- V2Ni2O7 (space group C2/c, No. 15): hybrid DFT (HSE06) (remark: not the ground state) largest spin moment on one atom 1.714 μB
- SrSi4O9 (space group P-6c2, No. 188): rigid-ion Morse (force field) volume 13 Å³ per atom
- Ni3Ru7 (space group P-6m2, No. 187): PET-OMat-S (machine-learned potential) volume 13 Å³ per atom
- GaAl2P2As (space group I4mm, No. 107), +1.5% biaxial strain in the (110) plane, other dimensions held: hybrid DFT (HSE06) calculated band gap 0.0 eV
- FeTa5 (space group Cmmm, No. 65), no spin: DFT-PBEsol density of states within about 0.4 eV of the Fermi level 0.933 states/eV per atom, energy relative to the ferromagnetic start 1.83 meV per Fe atom
- NiRbO6I (space group P312, No. 149), at 6 GPa: revTPSS mean electron mass 2.64 electron masses
- Zn3CdMg3O7 (space group R3m, No. 160), +2.4% biaxial strain in the (0001) plane, other dimensions held: DFT (r2SCAN) hole mass (harmonic mean over directions) 0.784 m_e, energy relative to the unstrained cell 12.39 meV/atom, mean in-plane stress, positive in tension 6.515 GPa
- Ru3Hf3GeSi2 (space group P-62m, No. 189): DFT-PBEsol energy of formation -0.9 eV per atom
- Al2Co8MoTi (space group P3m1, No. 156): DFT-PBEsol (remark: without LO-TO splitting) top optical phonon 412 cm⁻¹
- SnTi2Se6 (space group P-31m, No. 162), at 2 GPa: HLE17 calculated band gap 0.0 eV
- LuI3 (space group P63/m): rev-vdW-DF2 hole mass (harmonic mean over directions) 0.432 m_e
- In2Al3AuSe8 (space group P-4, No. 81), on the lattice of AgAl3In2Se8: HSE12 onset of strong absorption (10 per μm) 3.381 eV, reflectance at 589 nm 21.97 %, refractive index at 589 nm 2.763, extinction coefficient at 589 nm 0.052, refractive index at 193 nm 2.615, extinction coefficient at 193 nm 1.493
- C6H9N3Se2 (space group P21, No. 4): HSE06+D3 density 1.760 g/cm³, mean distance to the nearest neighbour 1.190 Å, lattice constant a 6.381 Å, lattice constant b 8.012 Å, lattice constant c 10.38 Å, β of the conventional cell 89.73 °
- Cu2Ag2EuBaGe4 (space group C222, No. 21), +2% uniaxial strain along [001]: hybrid DFT (HSE06) net moment 0.7 μB per atom
- Pd9Cr2Ti (space group P4/mmm, No. 123): DFT-PBEsol transverse speed of sound in a polycrystal 2.785 km/s, elastic Debye temperature 382.4 K
- NaCl-type NpS: PET-OMat-S (machine-learned potential) shear modulus (Hill average) 44.00 GPa, Young's modulus (Hill average) 112.4 GPa, elastic constant C11 230.4 GPa, elastic constant C12 11.25 GPa, elastic constant C44 21.29 GPa, Poisson's ratio (Hill average) 0.278
- Co2Pt4Ni3 (space group C2/m): DFT-PBEsol volume 13 Å³ per atom
- Sc3Co2Zn (space group P4/mmm), spins ferromagnetic: DFT (r2SCAN) density of states within about 0.4 eV of the Fermi level 0.508 states/eV per atom, spin polarisation near the Fermi level 17.43 %, largest spin moment on one atom 1.254 μB
- Ba4PBiSe (space group I4mm, No. 107): ωB97X calculated band gap 4.4 eV
- LiNi2Co (space group P4/mmm, No. 123): MS1 net moment 0.8 μB per atom
- cubic WO3, at 5 GPa: PET-OMat-S (machine-learned potential) volume 14 Å³ per atom [experimental value: WO3 (P21/c) at ambient pressure: volume = 13.22 Å³/atom (diffraction)]
- Ag3NiRh2 (space group C2/m, No. 12): DFT (LDA) density of states within about 0.2 eV of the Fermi level 1.419 states/eV per atom, spin polarisation near the Fermi level -23.55 %, largest spin moment on one atom 0.277 μB
- Al2NiCo (space group Fm-3m, No. 225): GAM elastic constant C44 146.4 GPa, largest spin moment on one atom 0.736 μB, Poisson's ratio (Hill average) 0.234, longitudinal speed of sound in a polycrystal 6.843 km/s, transverse speed of sound in a polycrystal 4.032 km/s, elastic Debye temperature 583.0 K
- Hg3BiI3 (space group Pm), -4.5% uniaxial strain along [010]: DFT-PBEsol energy relative to the unstrained cell 4.287 meV/atom, uniaxial stress, positive in tension -0.657 GPa
- Rh6CoTa (space group P4/mmm, No. 123): SevenNet-l3i5 (machine-learned potential) (remark: without LO-TO splitting) top optical phonon 208 cm⁻¹
- Fe3As2O8 (space group P-1): DFT-PBEsol (remark: without LO-TO splitting) top optical phonon 764 cm⁻¹
- YCo2Sb2 (space group I4/mmm): DFT-PBEsol density 7.979 g/cm³, mean distance to the nearest neighbour 2.608 Å, lattice constant a 4.188 Å, lattice constant c 10.69 Å, mean distance from the Sb site to its 5 nearest neighbours 2.520 Å
- In5ReLa (space group P4/mmm, No. 123): SCAN+rVV10 density of states within about 0.2 eV of the Fermi level 0.467 states/eV per atom
- VTi2HfO8 (space group C222, No. 21), +1.6% biaxial strain in the (100) plane: DFT-PBEsol density of states within about 0.4 eV of the Fermi level 0.328 states/eV per atom, spin polarisation near the Fermi level 86.91 %, largest spin moment on one atom 0.885 μB, energy relative to the unstrained cell 3.513 meV/atom, mean in-plane stress, positive in tension 3.168 GPa
- LiHTe (space group Pmc21, No. 26), +2.25% biaxial strain in the (100) plane: rev-vdW-DF2 volume 23 Å³ per atom
- Mg2HgSe2Te (space group Cm): hybrid DFT (HSE06) calculated smallest direct gap 1.927 eV
- Al4Ga2CdLa (space group P4/mmm, No. 123): hybrid DFT (HSE06) (remark: doubtful: it includes the strain energy of another functional's geometry) energy of formation -0.2 eV per atom